DFT results

DD-RSH-CAM predicts that rock-salt magnesium sulfide has a calculated energy gap of 4.48 eV.
HSE06 gives KCuHfS₃ in Cmcm a calculated energy gap of 1.62 eV. In the lab, it shows a band gap of 1.7 eV (powder, diffuse reflectance).
HSE06 gives HgNiF₆ in R3̄ a calculated energy gap of 3.97 eV.
r2SCAN+rVV10 gives GaRh3Se5 in Pmn21 a calculated energy gap of 0.00 eV.
r²SCAN gives BaCaZr2O6 in Pmc21 a calculated energy gap of 4.12 eV.
r²SCAN gives ThPtAl₂ in Cmcm (non-spin-polarized) a calculated energy gap of 0.00 eV.
r²SCAN predicts that BaZr₂SnS₆ in Pmn2₁ has a calculated energy gap of 1.24 eV.
PBE predicts that Fe₄Pt₃Au in P4/mmm has a calculated energy gap of 0.00 eV.
DD-RSH-CAM predicts that cristobalite-like boron phosphate has a calculated energy gap of 12.42 eV.
r2SCAN+D3 gives Mg(OH)2·H2O in Cc a calculated energy gap of 5.72 eV.
HSE06 gives CsLi2I3 in P-4m2 a calculated energy gap of 5.05 eV.
r²SCAN predicts that NaCl-type praseodymium nitride (remark: 4f levels left out) has a calculated energy gap of 0.14 eV. In experiments on PrN (Fm-3m), the smallest direct gap is 1.03 eV (optical absorption edge).
r2SCANh gives PbGeF₈ in C2/m a calculated energy gap of 4.50 eV.
r2SCAN+rVV10 gives Na₂WTcO₆ in R3 a calculated energy gap of 1.82 eV.
r2SCAN+U+rVV10 gives VF₂ (vanadium(II) fluoride) in Pbca a calculated energy gap of 2.60 eV.
HSE06 predicts that LiMnFeO3 in C2221 has a calculated energy gap of 3.02 eV.
HSE06 predicts that LaThTe2Cl3 in Cmcm has a calculated energy gap of 1.22 eV.
LDA gives LiFe3Co3P4 in P-6m2 a calculated energy gap of 0.00 eV.
HSE06 predicts that RbI₂Cl in P4/mmm has a calculated energy gap of 1.95 eV.
HSEsol gives LiCd2AlS4 in Pm a calculated energy gap of 2.63 eV.
PBE gives Li₄Ru₇As₆ in Im3̄m a calculated energy gap of 0.00 eV.
HSE06 gives BaFeO2(OH) in Ima2 a calculated energy gap of 3.54 eV.
GW (G0W0@HSE06) predicts that K₃ZnP₂H in Cm (start: HSE06) has a calculated energy gap of 3.00 eV.
r2SCAN+U gives BeCoCl₄ in I4̄ a calculated energy gap of 3.55 eV.
HSE06 predicts that Ba₃Nb₂O₈ in R3̄ has a calculated energy gap of 6.17 eV.
rev-vdW-DF2 predicts that ZrTe₃ (zirconium tritelluride) in P2₁/m has a calculated energy gap of 0.00 eV. As measured, it has a band gap of 0 eV (monoclinic, a metal, no gap).
r²SCAN gives LuNpN₂ in R3̄m a calculated energy gap of 0.00 eV.
r2SCAN+rVV10 gives Pd3Cl8 in C2/m a calculated energy gap of 0.54 eV.
HSE06 gives K₄Ta₃NbO₁₂ in R3̄m a calculated energy gap of 3.36 eV.
HSE06 predicts that ScCrN₂ in C2/c has a calculated energy gap of 2.43 eV.
r²SCAN gives GdScGe in Pnma a calculated energy gap of 0.00 eV.
r²SCAN predicts that Fe₃Al₂Cr₃O₁₂ in R3 has a calculated energy gap of 0.86 eV.